Computed values

Compound; Space group; Case; Functional; Volume [Å³ per atom]; experiment
orthorhombic Ag₂TiS₂Te; Cmc2₁, #36; -; hybrid DFT (HSE06); 25.7; -
cubic UPb; Pm3̄m, #221; -; SevenNet-l3i5 (machine-learned potential); 28.0; UPb (I41/amd): volume 27.57 Å³/atom (diffraction)
orthorhombic Rb₄ZrTiBi₄; I222, #23; -; DFT (PBEsol); 42.8; -
tetragonal NiGaSe₂; P4̄m2, #115; at p = 1.5 GPa; PET-OMat-S (machine-learned potential); 21.2; -
monoclinic C₆H₁₀Br₂N₂Pt; P2₁/c, #14; at p = 4 GPa; HSE06+D3; 9.7; C6H10Br2N2Pt (P21/c) at ambient pressure: volume 12.18 Å³/atom (190 K, diffraction)
rhombohedral PbCdSTe; R3m, #160; -; DFT (PBEsol); 26.2; -
rhombohedral Sc₄RhCu₂In; R3̄m, #166; at p = 8 GPa; PET-OMat-S (machine-learned potential); 17.2; -
tetragonal CaPt₂ZnSn; P4/nmm, #129; -; DFT (r2SCAN); 20.3; -
hexagonal KScS₂; P6₃/mmc, #194; -; MACE-MPA-0 (machine-learned potential); 23.4; KScS2 (R-3m): volume 22.76 Å³/atom (292 K, diffraction)
rhombohedral Ba₃Sc₄O₉; R3̄, #148; (0001) in-plane biaxial strain of -3%; PET-MAD-S 1.6+D3(BJ) (machine-learned potential); 13.6; -
monoclinic ScMnTiSi₂; C2/m, #12; -; PET-OMat-S (machine-learned potential); 15.4; -
tetragonal V₅RuGe₂; P4̄m2, #115; -1.6% uniaxial strain parallel to [100]; DFT (r2SCAN); 13.1; -